Formula & Space group & Case & Method & Remark & Computed energy gap [eV] & measured \\
\hline
C11b AlCr₂ & - & - & HSE12 & - & 0.00 & - \\
IrSiTi & P6̄2m & - & TASK & - & 0.00 & - \\
Mg2RuH6 & Fm-3m & +2% uniaxial strain along [111] & HSE06 & - & 4.54 & - \\
CoOsZr₂ & R3̄m & (110) biaxial strain, ε = +3% & r2SCAN & not the ground state & 0.00 & - \\
Cl₆CsNiRh & P3̄1m & sheared by +4.5% between the [112̄0] and [11̄00] axes & r2SCAN & - & 0.00 & - \\
TiMnTe8 & P422 & - & r²SCAN+rVV10 & - & 0.00 & - \\
La2NiCdO6 & R-3 & - & rSCAN & - & 1.48 & - \\
NdIr2Cd & Pmma & on the lattice of NdCo2Cd & HSE06 & 4f levels left out & 0.00 & - \\
Cu3TeO3F3 & R3 & - & r²SCAN+rVV10 & - & 0.00 & - \\
Cs2MnF5 & P4/mmm & - & HSE06 & not the ground state & 3.22 & - \\
C₂₀H₁₂N₄NiS₈ & P1̄ & - & LDA & - & 0.00 & - \\
Al₆NbTi & C2/m & - & revTPSS & - & 0.00 & - \\
TiRuRhIn & F-43m & - & HSE03 & - & 0.00 & - \\
CGaTi₂ & R3m & uniaxial [11̄00] strain of +2% & HSE06 & - & 0.00 & - \\
HgSSeZn & P2/m & at the lattice parameters of CdZnSSe & HSE06 & - & 0.00 & - \\
ordered GaP₀.₅As₀.₅ & Cm & (010) biaxial strain, ε = +3% & TASK & - & 1.60 & unstrained GaP0.5As0.5 (alloy, F-43m): band gap 2.0 eV (300 K) \\